r2SCAN+rVV10 predicts that the (11-20) surface of CdAlSbTe (R3m) has a CBM depth below vacuum (semi-local functional) of 3.83 eV and an ionization potential (semilocal DFT) of 5.22 eV.
HSE gives orthorhombic tin selenide (Pnma, No. 62) a theoretical E_gap of 0.96 eV. Experiment gives it a band gap of 0.89 eV (orthorhombic (GeS-type, Pnma), single crystal, 300 K, optical absorption).
r²SCAN predicts that Ba3Ir(CN)3 (P63/m, No. 176) has a mean atomic volume of 21.5 Å^3/atom.
r²SCAN predicts that CdSiF6 (R-3, No. 148) has an elastic shear modulus of 24 GPa and an E-modulus of 55 GPa.